Simulation summary

At the r2SCANh level, LuTaO4 in P21 shows a volume of 11 Å³ per atom. In experiments on LuTaO4 (P2/c), the volume is 11.92 Å³/atom (diffraction).

At the r2SCAN+rVV10 level, Li5CuAs2 in Pmmn, No. 59 shows a volume of 15 Å³ per atom.